Simulation summary

At the DFT (PBEsol) level, Be3ZnCd2Se3Te3 (P31m) shows a volume per atom of 24.0 Å³ per atom. At the r2SCAN meta-GGA level, Ga2TiZr5C2 (Amm2) shows a heat of formation of -0.79 eV/atom. According to r2SCAN meta-GGA, a neutral missing Rh atom (VRh) (next to 8 Rh and 4 Sn) in SnRh6W (P4/mmm) (32-site supercell) has an average outward movement of the atoms coordinating the defect site of -0.014 angstrom and a largest host-atom relaxation distance of 0.065 angstrom. According to DFT (PBEsol), Y2Mg4Ca3 (P-3m1) has an elastic constant C33 of 65.21 GPa, an elastic constant C44 of 15.59 GPa, a Poisson's ratio (Hill) of 0.279, an aggregate compressional wave velocity V_P of 4.666 km s⁻¹, a transverse acoustic velocity v_T in polycrystalline form of 2.585 km s⁻¹ and a Debye temperature from elastic constants of 277.3 K. According to MVS, the (001) surface of Al5S8 (F-43m) (thickness t = 14.7 Å) has an electronic density of states near the Fermi level (within about 0.2 eV) of 0.371 states/eV per atom. According to r2SCAN+rVV10, an In-on-Sn substitution (InSn) (next to 3 Br and 3 I) in Sn3Br2I4 (P-3m1) (substituted fraction x = 1/12) has a substitution energy of 0.23 eV. According to DFT (PBEsol), GaAlZn8Ti10 (I4/mmm) has an electronic density of states near the Fermi level (within about 0.4 eV) of 0.952 states/eV per atom, a Voigt–Reuss–Hill shear modulus of 48.14 GPa, an E_Hill of 127.8 GPa, a largest normal-mode wavenumber at the simulation cell's Brillouin-zone center of 332.6 cm-1, an energy of mixing ΔE_mix (reference states: Ti5Zn4Al and Ti5Zn4Ga, both in space group P4/mmm) of -0.536 meV/atom and a Poisson's ratio (Hill) of 0.327. According to DD-r2SCANH, Sb substituting for Te in YSiTe3 (P-31m) (1 in 18) has a computed highest occupied to lowest unoccupied eigenvalue gap of 0.894 eV, a net spin magnetisation per cell of 1 μB and a largest local spin magnetic moment μ_spin of 0.404 μB. At the PET-MAD-S 1.6 (machine-learned potential) level, the (311) surface of L12 Ir3Ti (thickness t = 5.8 Å) shows a surface energy of 3.35 J/m2. According to r2SCAN meta-GGA, Ru4VHf5 (P4/mmm) (remark: not the ground state; doubtful) has a heat of formation of -0.65 eV/atom. At the r2SCAN+rVV10 level, ReB2-type tungsten diboride (P63/mmc) shows an electronic density of states near the Fermi level (within about 0.4 eV) of 0.126 states/eV per atom. According to rVV10, Sc5CN4 (I4/m) has an electronic density of states near the Fermi level (within about 0.2 eV) of 0.309 states/eV per atom. According to r2SCAN+SOC, a neutral missing Ru atom (VRu) (next to 3 In and 6 La) in InRuLa (P31m) (27-atom supercell, elemental reference states) has a defect formation energy of -0.24 eV. At the HSE06 hybrid DFT level, the (010) surface of SrNi2ZnF8 (Cmmm) (10.5 Å film) shows a largest local spin magnetic moment μ_spin of 1.803 μB. According to r2SCAN+D3(BJ), neutral antisite Hf on the Ta sublattice (HfTa) in TaHf2S5Te (P3m1) (36-atom supercell, elemental reference states) has a defect formation energy of -2.06 eV. At the DD-RSH-CAM level, a Cu-on-Ge substitution (CuGe) in germanium disulphide (P42/nmc) (substituted fraction x = 1/8) (remark: doubtful: the run may have ended in a false, metastable or unconverged electronic or spin state) shows a computed maximum bandgap in the neighbourhood of the Fermi energy of 1.657 eV, a net spin magnetisation per cell of 0.500 μB and a largest local spin magnetic moment μ_spin of 0.167 μB. Experiment gives undoped GeS2 (amorphous) an optical gap of 3.15 eV. According to B3LYP, NaN3 (C2/m) has a computed band gap of 5.64 eV. At the vdW-DF2 level, PtRh2Mn3 (P-3m1) (remark: doubtful: it includes the strain energy of another functional's geometry) shows a heat of formation of -0.26 eV/atom. According to DFT (PBEsol), a neutral Rh-on-Ir antisite (site 2 of 2) in MoIr6Rh (P-6m2) (24-atom cell, from the pure elements) has a defect formation energy of -0.02 eV. At the HSE06 hybrid DFT level, rhombohedral barium bismuth oxide (R-3) shows a computed band gap of 0.98 eV. At the vdW-DF3-opt2 level, the (110) surface of Bi2Ni2ZrMg (I-42d) (thickness t = 8.7 Å) (remark: doubtful: it includes the strain energy of another functional's geometry) shows a surface energy of 1.29 J/m2. At the MACE-MPA-0 (machine-learned potential) level, the (100) surface of CaBaSi (Pnma) (thickness t = 4.2 Å) shows a surface energy of 0.48 J/m2. At the DFT (PBEsol) level, a Pb-on-Ti substitution (PbTi) in AlB2-type titanium diboride (P6/mmm) (doped with 12.5% lead) shows an electronic density of states near the Fermi level (within about 0.4 eV) of 0.233 states/eV per atom. According to r2SCAN+D3(BJ)-ATM, La2MgCa (P4/mmm) has a volume per atom of 35.0 Å³ per atom. According to HSE06 hybrid DFT, the (10-11) surface of Bi2ZnO6 (P-31m) (thickness t = 9.7 Å) has a mean nearest-neighbour distance of 2.048 angstrom, a geometric slab thickness excluding atomic radii of 9.102 angstrom and a separation of the closest pair of atoms of 1.980 angstrom. At the DD-r2SCANH level, a neutral missing At atom (VAt) in Tl3OAt (P63/mmc) (30-site supercell) shows a computed maximum bandgap in the neighbourhood of the Fermi energy of 1.579 eV and a largest local spin magnetic moment μ_spin of 0.023 μB. At the HISS level, a Ge-on-In substitution (GeIn) in Ga3InMg4Ba2 (P-4m2) (substituted fraction x = 1/4) shows an electronic density of states near the Fermi level (within about 0.4 eV) of 0.507 states/eV per atom. According to DFT (PBEsol), Re substituting for Pt in VPt3 (Pm-3m) (1 in 24) has a substitution energy of 0.35 eV. At the EV93 level, molybdenum(IV) telluride (P-6m2) shows a direction-averaged hole mass m_h (harmonic mean) of 0.902 mₑ. According to HSE06 hybrid DFT, rutile MgF2 (P42/mnm) has a lattice parameter along the a axis of 4.641 angstrom and a c lattice constant of 3.054 angstrom. Measurements on it find a = 4.623, c = 3.052 Å (rutile, tetragonal, 300 K, synchrotron powder XRD). According to BEEF-vdW, the (100) surface of Ta2NbGa2 (P4/mbm) (13.7 Å film) has an electronic density of states near the Fermi level (within about 0.2 eV) of 0.615 states/eV per atom. At the r2SCAN+rVV10+SOC level, AlCuNiZr (P-3m1) shows an electronic density of states near the Fermi level (within about 0.4 eV) of 0.486 states/eV per atom.